Simulation summary

Heusler Co$_2$MnSi, +4.5% shear strain between [110] and [001]
functional: GGA-PBE
net magnetic moment μ: 1.25 Bohr magnetons per atom
observed: unstrained Co2MnSi (L2_1 full Heusler, Fm-3m): saturation moment per atom 1.268 μB (4 K, neutron diffraction)

Ba2RuSnO6 in #123, -1% uniaxial strain parallel to [100]
functional: GGA-PBE
net magnetic moment μ: 0.22 Bohr magnetons per atom

PtCo3Ge2Si2 in Amm2
functional: GGA-PBE
net magnetic moment μ: 0.19 Bohr magnetons per atom

IrMn in P4/mmm, +2.4% biaxial strain in the (001) plane
functional: GGA-PBEsol
net magnetic moment μ: 0.00 Bohr magnetons per atom

MnP-type FeP
functional: vdW-DF-C09
net magnetic moment μ: 0.00 Bohr magnetons per atom

double perovskite Ba$_2$ZnOsO$_6$, at 3 GPa
functional: HSE03
net magnetic moment μ: 0.20 Bohr magnetons per atom

BaCo$_2$As$_2$ in I4/mmm, on the lattice of SrCo2As2
functional: GGA-PBEsol
net magnetic moment μ: 0.20 Bohr magnetons per atom

ScMn$_3$ZnO$_8$ in P6$_3$mc
functional: r²SCAN
net magnetic moment μ: 0.77 Bohr magnetons per atom

FePt2Co in P4/mmm
functional: LDA
net magnetic moment μ: 1.35 Bohr magnetons per atom

α-MnS in Fm-3m, +2.4% biaxial strain in the (001) plane, other dimensions held
functional: revPBE
remark: not the ground state
net magnetic moment μ: 2.35 Bohr magnetons per atom

BiFeO$_3$ in R3m
functional: r²SCAN
net magnetic moment μ: 0.87 Bohr magnetons per atom
observed: BiFeO3 (perovskite): saturation moment per atom 0.01 μB (in a saturating field, 5 K, weak ferromagnetism of canted antiferromagnet, epitaxial film, SQUID magnetometry)

PrCuO2 in R-3m
functional: GGA-PBE
net magnetic moment μ: 0.50 Bohr magnetons per atom